crystal  space group  theory  K0 [GPa]  measured
Ag3LaO4  Pm-3n  PBEsol  142  -
Sr2SnIrO6  C2/m  r²SCAN  172  -
SrCd2Sn2  P21/m  PET-OMat-S (machine-learned potential)  39  -
ZnTe  R3m  HSE06  47  ZnTe (F-43m): bulk modulus = 51 GPa